## Ni2O4Si (Fd-3m, No. 227)
r2SCAN+U, Reuss's bound at 300 K results
bulk modulus at 300 K (Reuss average, r2SCAN+U): 216.3 GPa
expt.: bulk modulus = 233 GPa (single crystal, single-crystal X-ray compression)

## Cr2CuO4 (I41/amd, No. 141)
r2SCAN+U, Reuss's bound at 300 K results
bulk modulus at 300 K (Reuss average, r2SCAN+U): 174.1 GPa
expt.: bulk modulus = 152 GPa (powder, 300 K, diamond-cell X-ray diffraction in helium)

## jacobsite (Fe2MnO4)
r2SCAN+U+rVV10, Reuss's bound at 300 K results
bulk modulus at 300 K (Reuss average, r2SCAN+U): 170.6 GPa
expt.: bulk modulus = 185 GPa (spinel)